First-principles data

crystal, space group, system, theory, computed max. energy gap near EF [eV], computed E_LUMO − E_HOMO [eV], observed
rhombohedral ordered Mg0.4Cd0.6S, R-3m, -, HSE06 hybrid DFT, 2.049, 2.049, -
monoclinic tricalcium divanadate, C2/m, "point defect K_Ca (site 1 of 2), 16.7% K substitution", mBEEF, 3.559, 0.000, "undoped Ca3V2O8 (R3c): band gap 3.55 eV (powder, UV-vis diffuse reflectance)"